First-principles data

With r2SCAN, we obtain for ZnFe2TcO6 (R-3) a formation enthalpy of -1.62 eV/atom.
Calculations on LiLaPtPb (F-43m, no. 216) with PBE yield a formation enthalpy of -0.70 eV/atom.
Calculations on TlAlTe2 (I-4m2) with r2SCAN+rVV10 yield a formation enthalpy of -0.47 eV/atom.
Calculations on NaMnGe2O6 (C2/c) with PBEsol yield a formation enthalpy of -1.73 eV/atom.
Calculations on Na3SbS4 (I-43m) with r2SCAN yield a net magnetic moment μ of 0.00 Bohr magnetons per atom.
Calculations on copper(II) bromide (P21/c, no. 14) with r2SCAN+D4 yield a maximum local moment m_max of 0.49 μ_B, a saturation magnetisation μ_0M_s of 0.00 T and a min(E_non-FM) − E_FM of -7 meV per magnetic atom. Experimentally, CuBr2 (C2/m) has an ordered moment of 0.39 μB (for Cu, at 1.8 K, by neutron diffraction, on a powder).
Calculations on Cs2HfO3 (Cmcm, no. 63) with HSE06 yield a mean atomic volume of 21.7 Å³/atom.
Calculations on Hf2PdCu (Amm2, no. 38) with PBE yield a bulk elastic modulus of 138 GPa.
Calculations on antimony trioxide (C2/m, no. 12) with r2SCAN yield a calculated VBM–CBM gap of 3.37 eV. In experiments on Sb2O3 (phase not stated), the band gap is 4.2 eV.
Calculations on perovskite-type ScRh3B with r2SCAN yield a ratio of the DOS at E_F to the average DOS on the emptier side of 3.55 and a mean DOS on the emptier side of the Fermi level of 0.18 per eV per atom.
Calculations on Mn4SnBi3 (Pmm2, no. 25) with r2SCAN yield a net magnetic moment μ of 1.88 Bohr magnetons per atom.
Calculations on D022-Mn3Ga (I4/mmm, no. 139) with r2SCAN yield a bulk elastic modulus of 102 GPa.
With r2SCAN, we obtain for RhSiB (F-43m, no. 216) a formation enthalpy of 0.18 eV/atom.
Calculations on CoSn(BO3)2 (R-3, no. 148) (double counting: following, kelvin: 600) with PBEsol+DMFT at 600 K with no U on the anions yield a proportion of states on the magnetic ions at the poorer edge of the DMFT band gap, defined as 0 if the gap is absent or set by a broad band of 3 %.
Calculations on LiSr2IrO6 (I4/m, no. 87) with PBE yield a mean atomic volume of 12.5 Å³/atom.
Calculations on cubic potassium hexabromorhenate with r2SCAN+rVV10 yield a mass density of 4.51 g/cc, an energy relative to competing phases of -76 meV/atom and an E_coh of 3.26 eV/atom. Experimentally, it has a density of 4.4 g/cm³ (J1_1 type, X-ray density).
With r2SCAN+rVV10, we obtain for TlCuMn2Te3 (Cmme, no. 67) a maximum local moment m_max of 4.15 μ_B, a saturation magnetisation μ_0M_s of 0.00 T and a min(E_non-FM) − E_FM of -173 meV per magnetic atom.
Calculations on Cs2TiS3 (Cmcm, no. 63) with r2SCAN+rVV10 yield a mean atomic volume of 37.2 Å³/atom.
With HSE06, we obtain for K2HfI6 (P-3m1, no. 164) a calculated VBM–CBM gap of 3.03 eV.
With r2SCAN, we obtain for RbBaCuC4 (I4mm, no. 107) a mean atomic volume of 24.4 Å³/atom.
Calculations on K2PtBi2 (Cmcm) with r2SCAN+rVV10 yield a net magnetic moment μ of 0.00 Bohr magnetons per atom.
Calculations on KWF6 (Imm2, no. 44) with r2SCAN+U yield a mass density of 4.07 g/cc and an energy relative to competing phases of 49 meV/atom.
With HSE06 with spin-orbit coupling, we obtain for MgPo (P42/mnm) an E_g,dir − E_g (HSE06+SOC) of 0.00 eV and an E_g(HSE06) − E_g(HSE06+SOC) of 0.77 eV.
With HSE06, we obtain for Li3GaAs2 (I-42d, no. 122) a calculated direct band gap of 1.79 eV.
With r2SCAN, we obtain for MgFe2Ga2N5 (C2, no. 5) a net magnetic moment μ of 0.10 Bohr magnetons per atom.
Calculations on KCuTe (P63/mmc, no. 194) with PBE yield a mass density of 4.29 g/cc, an energy relative to competing phases of -22 meV/atom and an E_coh of 2.87 eV/atom.
Calculations on magnesium silver antimonide (Cmcm, no. 63) with r2SCAN yield a mass density of 6.15 g/cc, an energy relative to competing phases of 93 meV/atom, an E_coh of 2.57 eV/atom and a N(E_F) of 0.36 per eV per atom.
With G0W0@r2SCAN (with r2SCAN's spin-orbit coupling added), we obtain for Rb2TlScBr6 (Fm-3m) a calculated direct bandgap E_g,dir (G0W0 with SOC) of 5.24 eV and a calculated ΔE_g (direct minus fundamental, SOC-corrected G0W0) of 0.00 eV.
With DD-r2SCANH, we obtain for trigonal lithium potassium sulfate an E_g^dir − E_g (DD-r2SCANH) of 0.00 eV.
Calculations on BaCaCl4 (P21/c, no. 14) with r2SCAN+rVV10 yield a mass density of 3.38 g/cc, an energy relative to competing phases of 15 meV/atom and an E_coh of 4.52 eV/atom.
Calculations on Be2B2O5 (Ccc2) with DD-r2SCANH yield an E_g^dir − E_g (DD-r2SCANH) of 0.20 eV.
With PBE, we obtain for ReP2 (Pnnm) (no spin) a modulus of rigidity (G) of 121 GPa and an elastic modulus of 301 GPa.